The (10-10) surface of wurtzite CdS [P63mc] (18.2 Å film) was studied in PBE+D3, where its theoretical band gap equals 1.27 eV. As measured, bulk CdS (greenockite, P63mc) has a band gap of 2.4 eV.

The (11-20) facet of trigonal InAlP2 [P3m1, No. 156] (10.0 Å film) was studied in HSE06@PBE, where its theoretical band gap equals 2.14 eV. When Al0.5In0.5P (alloy, F-43m) is measured, the smallest direct gap is 2.61 eV (film, 6e+17 carriers per cm³, p-type cladding layer in laser structure, photoreflectance).

Within HSE06@PBE, Y2Ge2O7 [C2/m] is found to have a theoretical band gap of 5.91 eV.

hexagonal BN (boron nitride) [P-6m2, No. 187] was studied in HSE06@PBE, where its theoretical band gap equals 5.65 eV. As measured, it has an optical gap of 6.04 eV (deep-UV cryogenic micro-photoluminescence of the exciton).

monoclinic Tl3AlGa2Se5Te [Cm, No. 8] was studied in r2SCAN+D4, where its theoretical band gap equals 0.69 eV.

Within HSE06, the (11-20) facet of wurtzite mercury selenide (6.5 Å film) is found to have a theoretical band gap of 1.81 eV. Measurements on bulk HgSe (F-43m) find a band gap of 0.0 eV (zero-gap material).

rhombohedral Li2TaNbO6 [R3, No. 146] was studied in HSE06@PBE, where its theoretical band gap equals 5.44 eV.

Within HSEsol, tetragonal Cd5S2Se2Te [I-4m2, No. 119] is found to have a theoretical band gap of 1.24 eV.

Within HSE06+D3(BJ)-ATM, monoclinic Mg2SnSiN4 [Pm, No. 6] is found to have a theoretical band gap of 1.41 eV.

Within LDA+SOC, AlWMo [I4mm] is found to have a theoretical band gap of 0.00 eV.

Within HSE06+D3(BJ), a (10-11) film of Te (about 10 Å thick, with S for the outermost Te) is found to have a theoretical band gap of 0.75 eV.

The (10-11) facet of hexagonal NaIn2 [P6/mmm, No. 191] (8.3 Å film) was studied in PBE+D3, where its theoretical band gap equals 0.00 eV.